First-principles data

## Mn$_{3}$Hf$_{2}$N$_{4}$ [#8]
r2SCAN results
calculated band gap: 0.00 eV

## PrHCl$_{2}$ [#194]
optB86b-vdW results
remark: 4f moments left out
magnetic moment: 0.00 μB per atom

## ilmenite NaBiO$_{3}$
PBE results
calculated least direct gap: 1.26 eV

## Ca$_{2}$ScVO$_{6}$ [#14]
r2SCAN results
volume: 11.4 Å³ per atom

## BaMnSbAs [#129]
r2SCAN results
volume: 28.1 Å³ per atom

## CsYHgSe$_{3}$ [#63]
r2SCAN+rVV10 results
volume: 30.9 Å³ per atom
experimental value: volume 30.65 Å³/atom (153 K, diffraction)

## BPO$_{4}$ [#7]
HSE06 results
calculated least direct gap: 9.38 eV

## BaCu$_{2}$HfSe$_{4}$ [#12]
r2SCAN results
electronic permittivity by r2SCAN: 9.32